Simulation summary

Within DFT (r2SCAN), Mg3Sb2 [P-3m1] (-3% biaxial strain in the (0001) plane) is found to have a calculated E_gap of 0.67 eV. Experimentally, unstrained Mg3Sb2 (hexagonal, P-3m1) has a band gap of 0.82 eV.
Within DFT (PBEsol), wurtzite AgI (external pressure of 1 GPa) is found to have a calculated E_gap of 1.23 eV. In the lab, AgI (wurtzite, P63mc) at ambient pressure shows a band gap of 2.8 eV (300 K).
Within HSE06@PBE, BN [F-43m] (ε_biax = -4.5% in the (001) plane) is found to have a calculated E_gap of 5.30 eV. Experimentally, unstrained BN (zincblende, F-43m) has a band gap of 6.4 eV (300 K, indirect).
Within hybrid DFT (HSE06), ScCuO2 [R-3m] is found to have a calculated E_gap of 3.00 eV. Measurements on ScCuO2 (phase not stated) find an optical gap of 3.3 eV.
Cs3BrCl2 [P-3m1] was studied in GW (G₀W₀@PBE), where its calculated E_gap equals 7.29 eV.
HfSiC2 [P3m1] (-0.8% biaxial strain in the (0001) plane) was studied in DFT (PBEsol), where its calculated E_gap equals 1.05 eV.
Within GW (G₀W₀@PBE), cubic SrF2 [Fm-3m] (at 20 GPa) is found to have a calculated E_gap of 11.17 eV.
B1 SrSe (external pressure of 2 GPa) was studied in GW (G₀W₀@PBE), where its calculated E_gap equals 3.36 eV. Experiment gives SrSe (NaCl type, Fm-3m) at ambient pressure a band gap of 3.81 eV (single crystal, 2 K, indirect, X conduction band to Γ valence band).
Within PBE+D4, zincblende HgSe (external pressure of 2 GPa) is found to have a calculated E_gap of 0.00 eV. In the lab, HgSe (F-43m) at ambient pressure shows a band gap of 0.0 eV (zero-gap material).
ZnBeS2 [P3m1] (ε_biax = -3% in the (0001) plane) was studied in HSE06@PBE, where its calculated E_gap equals 3.91 eV.
Within DFT (PBEsol), TaNb2C3 [P-3m1] is found to have a calculated E_gap of 0.00 eV.
ordered Sc0.5Al0.5N [P3m1] (ε_biax = -4.5% in the (0001) plane) was studied in DFT (LDA), where its calculated E_gap equals 2.72 eV.
Within revPBE, cubic BAs (under biaxial strain of +2.25% in the (001) plane, other dimensions fixed) is found to have a calculated E_gap of 0.92 eV. As measured, unstrained BAs (cubic (zinc blende), F-43m) has a band gap of 1.82 eV (single crystal, 300 K, UV-visible absorption).
Within DFT (PBE), SbI [P63/mmc] is found to have a calculated E_gap of 0.00 eV.
Within hybrid DFT (HSE06), wurtzite BeO [P63mc] is found to have a calculated E_gap of 9.52 eV. Measurements on it find a band gap of 10.6 eV.
GaYN2 [P3m1] (under biaxial strain of -2.25% in the (11-20) plane, other dimensions fixed) was studied in HSE06@PBE, where its calculated E_gap equals 2.07 eV.
Within GW (G₀W₀@PBE), CuAu-ordered InGaP2 [P-4m2] is found to have a calculated E_gap of 1.62 eV. Experiment gives Ga0.5In0.5P (alloy, F-43m) a band gap of 1.9 eV (298 K, direct, random alloy (disordered Ga/In)).
zinc-blende GaP [F-43m] (at 0.5 GPa) was studied in GW (G₀W₀@PBE), where its calculated E_gap equals 2.18 eV. Experimentally, GaP (F-43m) has a band gap of 2.25 eV (p-type).
Hf2Ge [I4/mcm] (+2.4% biaxial strain in the (001) plane, other dimensions held) was studied in DFT (r2SCAN), where its calculated E_gap equals 0.00 eV. In experiments on unstrained Hf2Ge (I4/mcm), the band gap is 0 eV (metallic, no gap).
Within HSE06@PBE, BeCdSSe [P3m1] (-3.6% biaxial strain in the (0001) plane) is found to have a calculated E_gap of 1.41 eV.
Within DFT (PBE), Ni2CaSi2 [I4/mmm] (using the LaNi2Si2 cell parameters) is found to have a calculated E_gap of 0.00 eV.
Within DFT (r2SCAN), NbNaN2 [R-3m] is found to have a calculated E_gap of 1.30 eV.
Within DFT (PBEsol), AlBP2 [R3m] (using the GaBP2 cell parameters) is found to have a calculated E_gap of 0.43 eV.
Within HSE03, ScGaN2 [R-3m] (at 8 GPa) is found to have a calculated E_gap of 2.39 eV.